Simulation summary

Compound & Symmetry & Functional & Result & measured \\
\hline
C$_2$O$_5$Rh & No. 143 & HSE06+D3 & calculated smallest direct gap 2.50 eV; mass per unit volume 3.20 g/cm^3 & - \\
BN & R3m & HSE06+D3 & calculated smallest direct gap 9.31 eV; mass per unit volume 3.59 g/cm^3; energy relative to competing phases 12 meV atom⁻¹ & BN (cubic, F-43m): density 3.5 g/cm³ (approximate); BN (hexagonal (h-BN), P63/mmc): smallest direct gap 6.45 eV (film, doped, 300 K, photocurrent excitation spectroscopy) \\
In$_7$P$_5$S$_3$ & No. 160 & HSE & calculated smallest direct gap 1.54 eV & - \\
OV & No. 63 & HSE & calculated smallest direct gap 3.27 eV; mass per unit volume 5.64 g/cm^3; energy relative to competing phases 16 meV atom⁻¹ & OV (cubic, defect NaCl type, Fm-3m): density 5.76 g/cm³ \\
Al$_3$CoO$_6$ & No. 155 & HSE & calculated smallest direct gap 4.50 eV; mass per unit volume 4.64 g/cm^3; energy relative to competing phases 30 meV atom⁻¹ & - \\
V2O3 & Ibca & r2SCAN+U & calculated smallest direct gap 1.08 eV & V2O3 (C2/c): band gap 0.6 eV (at an unstated temperature) \\
Cr$_2$OSe$_4$Si & No. 160 & r2SCAN+rVV10 & calculated smallest direct gap 0.49 eV & - \\
NbO$_8$W$_3$ & No. 44 & r2SCAN+U & calculated smallest direct gap 0.69 eV & - \\